Compound, Symmetry, System, Theory, Remark, Result, expt.
Sr2PdH4, I4/mmm, -, HSE06, -, frequency of the lowest Γ-point optical mode (negative values denote imaginary frequencies) 89.20 cm⁻¹, -
Fr4Na4TeSe3, No. 107, -, HSE06, doubtful: it includes the strain energy of another functional's geometry, ΔE_mix vs. P4/nmm FrNaTe and P4/nmm FrNaSe 8.295 meV per atom, -
HfCo2ZnGe2, No. 164, -, LDA, -, formation energy from the elements -0.43 eV atom⁻¹, -
Ta2HfW5, No. 115, -, PBEsol, -, intrinsic resistivity at 300 K 7.9 μΩ cm, -
HfZrTiSe6, P312, at 1 GPa, rVV10, -, atomic volume 24.1 Å^3/atom, -
NiPtF6, No. 148, -, B1WC, -, magnetic moment per atom 0.25 μB per atom, "saturation moment per atom = 0.136 μB (LiSbF6 type, 4.2 K, magnetization vs 1/H)"
Sr6Se3TeS2, C2/m, -, LDA, -, calculated energy gap 1.98 eV, -
SnGeSeTe, No. 160, ε_biax = +3% in the (0001) plane, PET-OMAD-S (machine-learned potential), -, atomic volume 26.9 Å^3/atom, -
Ba2AlBiO6, Fm-3m, -, rSCAN, -, formation energy from the elements -2.50 eV atom⁻¹, -
SnPb3Se2Te2, No. 42, -, B3LYP, -, ΔE_mix vs. Pmm2 Pb2SeTe and Pmm2 Sn2SeTe -2.280 meV per atom, -
In2AlGaSe4, I-42m, -, HSE06, -, atomic volume 25.8 Å^3/atom, -
Ba3SiO, No. 74, -, r²SCAN, doubtful: the gap is so narrow that the bands may be inverted, electron effective mass m* 0.19 m_0, -
PtMn, No. 221, -, HSE12, not the ground state, magnetic moment per atom 2.40 μB per atom, -
PdCuAl2, No. 123, -, PBEsol, -, atomic volume 13.5 Å^3/atom, -
GaAlN2, No. 129, "+3% shear, axes [110] and [001]", r²SCAN, -, energy difference ΔE with respect to the unstrained lattice 6.819 meV per atom; shear stress τ 8.179 GPa, -
MgNbRh2, No. 123, -, r²SCAN, -, second-order elastic constant C13 130.6 GPa; second-order elastic constant C33 169.0 GPa; second-order elastic constant C44 69.16 GPa; ħω_p (directional average) 5.160 eV; intraband plasma energy for polarisation parallel to the basal plane 4.483 eV; intraband plasma energy for polarisation parallel to the c axis 6.300 eV, -
fluorite-type nickel disilicide, -, ε_biax = -1% in the (001) plane, MACE-MPA-0 (machine-learned potential), -, atomic volume 13.4 Å^3/atom, unstrained NiSi2 (Fm-3m): volume = 13.17 Å³/atom (diffraction)
K2SrIn, P4/mmm, -, r2SCAN+SOC, -, formation energy from the elements 0.10 eV atom⁻¹, -
Ag2CuSbTe4, I-42m, +2% uniaxial strain along [100], HSE06, -, atomic volume 31.7 Å^3/atom, -
Cd2Zr2Zn, No. 139, in the unit cell of Mg2Zr2Zn, PBEsol, -, phonon contribution to the basal-plane electrical resistivity at 300 K 20.70 μΩ cm; phonon-limited resistivity along the c axis at 300 K 66.47 μΩ cm; electron-phonon coupling constant λ 0.415; electron mean free path at 300 K 6.244 nm, -
Lu4N2TeSSe, No. 8, -, PET-MAD-S 1.6 (machine-learned potential), -, bulk modulus 69 GPa, -
Bi3S3O2, No. 139, ε_biax = +2.4% in the (001) plane, rVV10, without LO-TO splitting, ω_max(Γ) 482 cm⁻¹, -
Ba2Sr2As2O, No. 139, -, AK13, -, electron effective mass m* 0.40 m_0, -
LaYO2, No. 166, -, PBEsol, -, frequency of the lowest Γ-point optical mode (negative values denote imaginary frequencies) 93.87 cm⁻¹, -